When Mg<sub>2</sub>ZrPbO<sub>6</sub> (R3, no. 146) is calculated with LDA (remark: doubtful: it includes the strain energy of another functional's geometry), the E<sub>f</sub> is -2.69 eV/atom. When CrRhPd6 (P4/mmm) (-3% biaxial strain in the (110) plane) is calculated with PBEsol (remark: doubtful), the net spin moment is 0.00 Bohr magnetons per atom. We ran PBEsol on Rb<sub>4</sub>IrS<sub>4</sub> (C2/m, no. 12) (remark: not the ground state) and found that its crystal density is 3.934 g/cm³, its nearest-neighbor distance averaged over all atoms is 2.734 Å, its unit-cell edge length a is 10.45 Å, its b lattice parameter is 7.644 Å, its length of lattice vector c is 7.112 Å and its interaxial angle β in the conventional cell is 100.2 degrees. We ran rMS-RPBEl on ReGe (P213) and found that its computed electronic band gap is 0.00 eV. We ran GFN1-xTB (tight binding) on ZrSe<sub>3</sub> (Cmcm, no. 63) (remark: doubtful: the gap is so narrow that the bands may be crossed or inverted) and found that its computed lowest direct bandgap is 0.471 eV. In the lab, PbO (Pbcm) shows a refractive index of 2.51 (massicot, at 589 nm). When beta-PbO is calculated with DD-RSH-CAM, the strong-absorption onset (α = 10 μm⁻¹) is 3.723 eV, the power reflection coefficient at 589 nm is 18.81 %, the 589 nm refractive index is 2.532, the k at 589 nm is 0.000, the 193 nm refractive index is 1.966 and the k at 193 nm is 1.635. We ran LDA on GaBN<sub>2</sub> (P3m1, no. 156) (under biaxial strain of -2% in the (0001) plane) and found that its m<sub>h</sub>* (harmonic average over directions) is 0.733 mₑ, its ΔE vs. the undeformed cell is 12.47 meV per atom and its average of the two in-plane principal stresses (tension taken as positive) is -12.30 GPa. We ran r2SCAN+D3(BJ) on Zr<sub>3</sub>S<sub>3</sub>Se<sub>2</sub>Te (Cm, no. 8) (under biaxial strain of -3% in the (001) plane) and found that its density of states N(E) averaged over approximately E<sub>F</sub> ± 0.2 eV is 0.143 states/eV per atom, its ΔE vs. the undeformed cell is 20.43 meV per atom and its average of the two in-plane principal stresses (tension taken as positive) is -4.161 GPa. We ran SCAN on Hf<sub>2</sub>Ru<sub>3</sub>N<sub>5</sub> (I4/mmm, no. 139) (fixed Hf<sub>2</sub>Ti<sub>3</sub>N<sub>5</sub> cell) and found that its density of states N(E) averaged over approximately E<sub>F</sub> ± 0.2 eV is 0.349 states/eV per atom, its spin polarisation of the electronic states near the Fermi level is -46.63 % and its maximum spin magnetic moment on a single atom is 1.067 Bohr magnetons. We ran PBEsol on Ba<sub>2</sub>SrCu<sub>3</sub>As<sub>3</sub> (R32, no. 155) (+1% [11-20] uniaxial strain, lateral dimensions fixed) and found that its density of states N(E) averaged over approximately E<sub>F</sub> ± 0.4 eV is 0.289 states/eV per atom, its ΔE vs. the undeformed cell is 0.914 meV per atom and its σ<sub>uniaxial</sub> (tensile > 0) is 1.283 GPa. We ran N12 on CoAg4Al3 (R3m) (no spin) (remark: doubtful: it includes the strain energy of another functional's geometry) and found that its energy relative to the ferromagnetically initialized state is 8.17 meV per Co atom. When LaTiPt2Ge2 (P-3m1) is calculated with BEEF-vdW, the E<sub>f</sub> is -0.91 eV/atom. When Hf<sub>2</sub>Ni<sub>3</sub>CuGa<sub>2</sub> (P3m1, no. 156) (under uniaxial strain of +0.75% in the [0001] direction) is calculated with r2SCAN, the average strain perpendicular to the loading direction is -0.176 %. We ran HSE06 on BAl<sub>3</sub>PSb<sub>3</sub> (R3m, no. 160) and found that its density of states N(E) averaged over approximately E<sub>F</sub> ± 0.2 eV is 0.064 states/eV per atom. We ran DD-RSH-CAM on CsCaBiBr6 (P-31c) and found that its computed electronic band gap is 6.00 eV. When Cs<sub>2</sub>MnI<sub>6</sub> (Fm-3m, no. 225) is calculated with vdW-DF2, the maximum spin magnetic moment on a single atom is 3.339 Bohr magnetons. We ran HSE06+D3 on CO<sub>2</sub> (P4<sub>2</sub>/mnm, no. 136) and found that its computed electronic band gap is 8.32 eV. We ran MACE-MPA-0 (machine-learned potential) on Ce<sub>2</sub>CoNiN (P4/mmm, no. 123) and found that its second-order elastic constant C<sub>44</sub> is 11.63 GPa and its ν (Hill average) is 0.396. We ran HISS on Np<sub>2</sub>S<sub>5</sub> (P4<sub>2</sub>/nmc, no. 137) (remark: doubtful: the k-mesh, or the interpolation on it, may be too coarse) and found that its maximum spin magnetic moment on a single atom is 2.913 Bohr magnetons. When 1T-SiTe<sub>2</sub> (P-3m1, no. 164) is calculated with LDA+SOC, the atomic volume is 25.9 Å³/atom. Measurements on C36H30N4 (P-1) find a = 6.993, b = 9.675, c = 10.909 Å (single crystal, 296 K, single-crystal X-ray diffraction, on the paper's own axes). We ran rVV10 on C<sub>36</sub>H<sub>30</sub>N<sub>4</sub> (P-1, no. 2) (remark: doubtful) and found that its unit-cell edge length a is 6.820 Å. Experimentally, Kr (solid, Fm-3m) has a band gap of 11.7 eV (from Wannier series limit, n=2 and 3 lines, optical exciton series). When Kr (Fm-3m, no. 225) is calculated with HSE06+D3, the computed lowest direct bandgap is 8.651 eV. When Fe<sub>8</sub>Rh<sub>3</sub>Pt<sub>2</sub>Ni<sub>3</sub> (Amm2, no. 38) is calculated with SevenNet-0 (machine-learned potential) (remark: doubtful: it relaxed to a cell whose proportions differ from the given one's by over 8%), the lowest zone-center optical phonon frequency (negative if imaginary) is 40.75 cm-1. We ran PET-OMat-S (machine-learned potential) on RuNi<sub>2</sub>Pt<sub>2</sub>Pd (P4/mmm, no. 123) (remark: without LO-TO splitting) and found that its highest Γ-point phonon frequency is 233 cm-1.